DFT results

TaLi3SSe3 [R3m, rhombohedral] by HSE06 → energy of formation -1.2 eV/atom
LiCa2O2Br [R-3m, rhombohedral] by r2SCAN+D4 → mean electron mass 0.55 m_e
GaNi2Zn [P4/mmm, tetragonal] by PBEsol (remark: without LO-TO splitting) → top optical phonon 235 cm-1
indium(III) antimonide (InSb) [Cmcm, orthorhombic], ε_biax = +1.2% in the (010) plane by SevenNet-0 (machine-learned potential) (remark: doubtful; without LO-TO splitting) → top optical phonon 129 cm-1; vs observed: unstrained InSb (zincblende, F-43m): highest zone-centre phonon = 179.6 cm⁻¹ (300 K, polarized micro-Raman)
ordered Mg0.75Zn0.25O [Pmm2, orthorhombic], +3% biaxial strain parallel to (001), zero out-of-plane strain by mTASK → theoretical smallest direct gap 4.723 eV
AlMn3Cr2 [P4/mmm, tetragonal], ε_biax = +3% in the (001) plane by HSE06 (remark: without LO-TO splitting) → top optical phonon 431 cm-1
Sc2ZnAl [P4/mmm], +1% biaxial strain in the (110) plane by r2SCAN → lattice constant a 3.343 Å, lattice constant c 6.857 Å, density 3.950 g/cm³, mean distance to the nearest neighbour 2.890 Å, shortest distance from Zn to its first shell of neighbours 2.874 Å, longest distance from Zn to its first shell of neighbours 2.901 Å
GaYF6 [R-3, rhombohedral], in the unit cell of InGaF6 by r2SCAN → static permittivity 7
AlGaIn2Sb3As [P1, triclinic] by r2SCAN → hole mass (harmonic mean over directions) 0.085 m_e, highest zone-centre vibration of the computed cell 326.8 cm⁻¹, energy of mixing from In3AlSb3As and Ga3AlSb3As in the Cm structure 2.499 meV/atom
ZrTi2N3 [I4/mmm, tetragonal], in the unit cell of Ti2NbN3 by SOGGA → theoretical band gap 0.0 eV
AlAu2Ag [Cm, monoclinic] by r2SCAN → mean distance from the Ag site to its 13 nearest neighbours 2.951 Å
Ti5W [C2/m, monoclinic] by PBEsol → bulk modulus 132 GPa